Crystal  Space group  Case  Method  Calculated band gap [eV]  measured
C₄₀Si₃₉Ti  Pm  -  DFT-HSE06  2.6  -
KNaLiAs (potassium sodium lithium arsenide)  P3̄m1  -  DFT-HSE06  1.0  -
Cr₂H₃NaO₁₀Zn₂  C2/m  -  DFT-HSE06  3.6  -
GaO₆SbSn  P4₂nm  -  DD-r2SCANH with spin-orbit coupling  4.2  -
Sc₂HfO₅ (scandium hafnium oxide)  Cmcm  -  DFT-HSE06  6.6  -
ordered WTe₀.₄Se₀.₄S₁.₂  P6̄  -  HSE06+D3  1.1  -
SnF₄ (tin fluoride)  I4/mmm  -  optB86b-vdW  3.2  -
ThH2S  Pmmn  -  DFT-HSE06  2.6  -
AlAs₄GaHgSi  I4̄  -  DFT-HSE06  1.4  -
Na₂CaNb₄O₈ (sodium calcium niobium oxide)  Cmce  -  DFT-HSE06  2.2  -
SSe₈  C2  start: r²SCAN  GW (G0W0 from r2SCAN)  1.8  -
ordered Mg₀.₅Cd₀.₅S  I4̄2d  -  DFT-HSE06  3.2  -
Sr4Ga10Sn13  I-43m  -  DFT-r2SCAN  0.0  -
ZrBr₂ (zirconium bromide)  P6₃/mmc  -  HSE06+D3  1.1  -
CuSbSe  Pmn2₁  -  DFT-r2SCAN  0.0  -
Ta3S2  Aem2  -  DFT-r2SCAN  0.0  -
B₆La₄O₁₅  C2/c  -  DFT-HSE06  6.5  -
CdZnSiSe4  I-4  -  HSEsol  2.7  -
GeRhTe  Pbca  -  DFT-r2SCAN  0.4  -
BaSr2PbTe4  Pmmm  -  r2SCAN+rVV10  2.0  -
GeMn₂O₈Zn₂  C2/m  -  DFT-HSE06  3.1  -
defect chalcopyrite Ga₂HgS₄  -  -  DD-r2SCANH with spin-orbit coupling  3.0  band gap = 2.84 eV
CsZnScS₃ (cesium zinc scandium sulfide)  R3m  -  DFT-HSE06  2.7  -
MgGeSe3  Pm  -  r2SCAN+rVV10  1.0  -